DFT results

HSEsol gives rhenium substituting for molybdenum (site 2 of 3) in trigonal Hf3Nb2Mo3C4 (space group P3m1) (1 in every 12 substituted) (remark: doubtful: the cells may differ in a second way, such as a distortion that only some of them made, so their differences needn't come from the stated change) a DOS within ~0.4 eV of E_F of 0.514 states/eV per atom.

r²SCAN predicts that TiCo2Al5 (space group P2/m) has a DOS within ~0.4 eV of E_F of 0.561 states/eV per atom.

r²SCAN predicts that O substituting for B in Hf4BC3 (space group Pm-3m) (1 in 4) has a DOS within ~0.4 eV of E_F of 0.176 states/eV per atom.

r²SCAN gives Fe3Ge (space group Pm-3m) a DOS within ~0.4 eV of E_F of 0.462 states/eV per atom, a near-E_F spin polarization of -3.45 % and a maximum local spin moment of 2.728 μ_B. As measured, it has an ordered moment of 2.2 μB (for Fe, by magnetisation measurements).